Task: estimate the PET-MAD-S 1.6 (machine-learned potential) result for VMoN2 (Pmm2) (remark: without LO-TO splitting).
Answer: top optical phonon 602 cm⁻¹

In experiments on unstrained Cu2ZnSnS4 (I-4), the volume is 20.02 Å³/atom (293 K, diffraction).
Task: estimate the GGA-PBEsol result for CZTS (I4̄, No. 82) (-3.6% uniaxial strain along [110]).
Answer: volume 19.2 Å³ per atom